hybrid DFT (HSE06) gives MnIrCoGe (F-43m) (at 9 GPa) a computed electronic band gap of 0.00 eV.
HISS gives Ag4 Br1 I1 O1 (I4mm) (on the lattice of Na4OBrI) a computed electronic band gap of 1.51 eV.
hybrid DFT (HSE06) gives rhombohedral LiInO$_{2}$ (lithium indate) (R$\bar{3}$m, no. 166) a computed electronic band gap of 3.95 eV. When LiInO2 (tetragonal, I41/amd) is measured, the band gap is 4.0 eV (powder, UV-vis diffuse reflectance).
hybrid DFT (HSE06) gives palmierite-type barium orthovanadate (at 8 GPa) a computed electronic band gap of 5.51 eV. Experiment gives Ba3V2O8 (R-3m) at ambient pressure a band gap of 3.8 eV (powder, diffuse reflectance).
HSEsol gives orthorhombic Be$_{2}$Cd$_{3}$STe$_{4}$ (Imm2, no. 44) (at 8 GPa) a computed electronic band gap of 1.93 eV.
vdW-DF predicts that trigonal barium iron niobium oxide Ba$_{3}$FeNb$_{2}$O$_{9}$ (P$\bar{3}$m1, no. 164) has a computed electronic band gap of 0.00 eV.
rSCAN predicts that tetragonal Ni$_{2}$GaAl intermetallic (P4/mmm, no. 123) has a computed electronic band gap of 0.00 eV.
r2SCAN+SOC predicts that IrPt5 (C2/m) has a computed electronic band gap of 0.00 eV.
QSGW predicts that trigonal cadmium tin fluoride CdSnF$_{6}$ (P312, no. 149) (on the lattice of MgSnF6) has a computed electronic band gap of 9.30 eV.
DFT (r2SCAN) predicts that tetragonal strontium copper germanide SrCuGe$_{3}$ (I4mm, no. 107) has a computed electronic band gap of 0.00 eV.
mBEEF predicts that Li2Ga2Se3Te (C2) has a computed electronic band gap of 2.61 eV.
hybrid DFT (HSE06) predicts that rhombohedral tin hafnium oxide SnHfO$_{3}$ (R3m, no. 160) has a computed electronic band gap of 3.74 eV.
DD-RSH-CAM gives InNbO4 (C2/m) a computed electronic band gap of 6.48 eV.
DFT-PBEsol predicts that monoclinic Ag$_{2}$CdGeTe$_{3}$Se (Cm, no. 8) has a computed electronic band gap of 0.00 eV.
DFT (r2SCAN) predicts that tetragonal CsMg$_{4}$PAs$_{2}$ (P4/mmm, no. 123) has a computed electronic band gap of 1.71 eV.
hybrid DFT (HSE06) predicts that tetragonal Mg$_{2}$NbAg$_{3}$ intermetallic (P4/mmm, no. 123) has a computed electronic band gap of 0.00 eV.
rev-vdW-DF2 gives monoclinic cadmium mercury zinc telluride Cd$_{3}$HgZn$_{2}$Te$_{6}$ (Cm, no. 8) a computed electronic band gap of 0.33 eV.
GLLB-SC gives Ga2PbBr6 (R3) (-3% biaxial strain in the (0001) plane) a computed electronic band gap of 4.22 eV.
hybrid DFT (HSE06) gives tetragonal ruthenium palladium nickel germanide RuPd$_{2}$NiGe$_{2}$ (P$\bar{4}$m2, no. 115) (+1% uniaxial strain along [001]) a computed electronic band gap of 0.00 eV.
HSEsol gives Ba3Mg3SbAs2H3 (R3) a computed electronic band gap of 2.27 eV.
WC predicts that Mg3GeC2N6 (C2/m) has a computed electronic band gap of 2.20 eV.
hybrid DFT (HSE06) predicts that tetragonal GeSbO$_{2}$I (I4mm, no. 107) has a computed electronic band gap of 2.04 eV.
DFT (r2SCAN) gives Pt6Si3Ge (C2/m) a computed electronic band gap of 0.00 eV.
hybrid DFT (HSE06) gives 4H-carborundum (P6$_{3}$mc, no. 186) a computed electronic band gap of 3.17 eV. As measured, it has a band gap of 3.26 eV (4H, below 5 K).